In2O3 (No. 43); PBEsol; mean atomic volume 12 A^3/atom; vs measured: In2O3 (R-3c): volume = 12.61 Å³/atom (diffraction)
V3Cu2S6Te (No. 189); LDA; mean atomic volume 16 A^3/atom
tetragonal Ni2BaAs2 (No. 139), uniaxially strained by +2% along [001]; PBE; mean atomic volume 21 A^3/atom
MoV2TaSe6 (No. 146); LDA (remark: doubtful); mean atomic volume 19 A^3/atom
Sr2CsAsI2 (No. 187); PBEsol; mean atomic volume 40 A^3/atom
rutile-type CoF2; PBEsol; mean atomic volume 11 A^3/atom; vs measured: volume = 11.68 Å³/atom (diffraction)
RhMn4Li7O12 (No. 5); PBEsol; mean atomic volume 9 A^3/atom
MgGeN2 (No. 156), uniaxially strained by +1.6% along [0001]; r2SCAN+D3(BJ); mean atomic volume 12 A^3/atom
WMoS4 (P-6m2), +1.5% biaxial strain in the (0001) plane; PET-OMAD-S+D3(BJ) (machine-learned potential); mean atomic volume 17 A^3/atom
Sn3PbS4 (No. 166), at 3 GPa; CHGNet 0.3.0 (machine-learned potential) (remark: doubtful: it relaxed to a cell whose proportions differ from the given one's by over 8%); mean atomic volume 24 A^3/atom
GaIn5As6 (No. 115), at 0.5 GPa; MACE-MPA-0 (machine-learned potential); mean atomic volume 28 A^3/atom
SnVS4 (No. 12), uniaxially strained by +0.8% along [001]; LDA; mean atomic volume 19 A^3/atom
AlY2N3 (No. 186); r²SCAN; mean atomic volume 16 A^3/atom
Sn2SrCaO6 (No. 123), at 6 GPa; PBEsol; mean atomic volume 13 A^3/atom
HgCd3Se4 (No. 6); MACE-MPA-0 (machine-learned potential); mean atomic volume 30 A^3/atom
atokite (SnPd3), uniaxially strained by -0.5% along [111]; rev-vdW-DF2; mean atomic volume 16 A^3/atom; vs measured: unstrained SnPd3 (Pm-3m): volume = 15.71 Å³/atom (diffraction)
α-MnSrO3 (No. 194), ε_biax = -3% in the (0001) plane; PBE (remark: not the ground state); mean atomic volume 12 A^3/atom; vs measured: unstrained MnSrO3 (P63/mmc): volume = 11.64 Å³/atom (diffraction)
Al2Ru6Eu3 (No. 229); PBE+U; mean atomic volume 18 A^3/atom
VNbTaZrC4 (No. 160), ε_biax = +3% in the (0001) plane; PBEsol; mean atomic volume 11 A^3/atom
Zn2SSe (No. 160), uniaxially strained by +1.6% along [0001]; Stillinger-Weber (force field); mean atomic volume 22 A^3/atom
Hf2Si2SeS (No. 99), uniaxially strained by +1% along [001]; PBE; mean atomic volume 18 A^3/atom
PbMgAs2 (No. 156); PET-OMAD-S (machine-learned potential); mean atomic volume 29 A^3/atom
NbAs (No. 109); PBE; mean atomic volume 18 A^3/atom; vs measured: volume = 17.39 Å³/atom (diffraction)
Al3ScN4 (No. 6); MACE-MPA-0 (machine-learned potential); mean atomic volume 12 A^3/atom